r²SCAN run on ThHg2 (space group P63/mmc), (10-12) surface finished: work function = 3.71 eV
r²SCAN+rVV10 run on Ag3SeF2 (space group Immm) finished: ΔE_f = -0.85 eV per atom
QSGW with the vertex run on monoclinic GeP finished: E_g (QSGW with vertex corrections) = 1.25 eV, minimum direct band gap from QSGW with vertex corrections = 1.42 eV; vs measured: band gap 0.9 eV
r²SCAN run on Si3As4(100) (space group P-43m) finished: valence band maximum below the vacuum level = 5.14 eV
r²SCAN run on TaS5 (space group P21/m) finished: shear modulus = 14 GPa, modulus of elasticity in tension = 36 GPa
r²SCAN run on ZrCuGa (space group P63/mmc) finished: elongation ratio of the Wulff shape = 1, equilibrium morphology flatness = 1.303, mean specific surface energy of the Wulff polyhedron = 1.66 J/m^2, ΔE_f (5 nm particle) = -0.266 eV per atom, Wadell sphericity of the Wulff polyhedron = 0.93
an optimally tuned hybrid (PBE-based, with a spin-orbit correction) run on In2CuLiSe4 (space group I-4) finished: calculated E_g^dir − E_g (optimally tuned hybrid) = 0.00 eV
r²SCAN run on Ba4Zn3Al (space group Pmm2), (001) surface (remark: on the first side of (001), N next to Ba, H to Ba and Zn) finished: r2SCAN E_act for NH3_ads dissociation = 0.80 eV, r2SCAN E_act for surface dissociation of NH3 (gas-phase initial state) = 0.25 eV, final-state energy for NH3 dissociation onto adjacent sites (r2SCAN) = -1.68 eV, DFT-r2SCAN transition-state energy for bond cleavage in NH3 = 0.255 eV
r²SCAN run on Zr3Si(100) (space group P42/n) finished: specific surface energy = 1.95 J/m^2
r²SCAN run on In5RhMg2 (space group Cmcm) finished: bulk modulus B_0 = 58 GPa
r²SCAN run on Hf2Se (space group P63/mmc), interstitial N finished: single-atom nitrogen binding energy in the host = 3.68 eV, ΔV_rel(N_i) = 0.1 Å3, change in total magnetization of the cell upon insertion of one N atom = 0.00 μB
r²SCAN run on Hf3Se2 (space group I4/mmm) finished: ΔE_f = -1.07 eV per atom
the RPA on parting layers (on PBEsol's orbitals, with r²SCAN+rVV10's spacing and relaxation) run on MgMoTeO6 (space group P21212) finished: RPA exfoliation energy = 23.8 meV/Å²
HSE run on BaGeMoO6 (space group Fddd) finished: volume per atom = 16.3 Å^3/atom
derived from a search for surface states (r²SCAN) run on Ba2In2O5 (space group Ima2) (remark: may differ on a face or cut of like energy) finished: surface-to-bulk band gap ratio (semilocal DFT) = 94 %
r²SCAN+rVV10 run on fcc La(111) finished: work function = 3.36 eV; vs measured: La (α, hexagonal, P63/mmc): work function 3.5 eV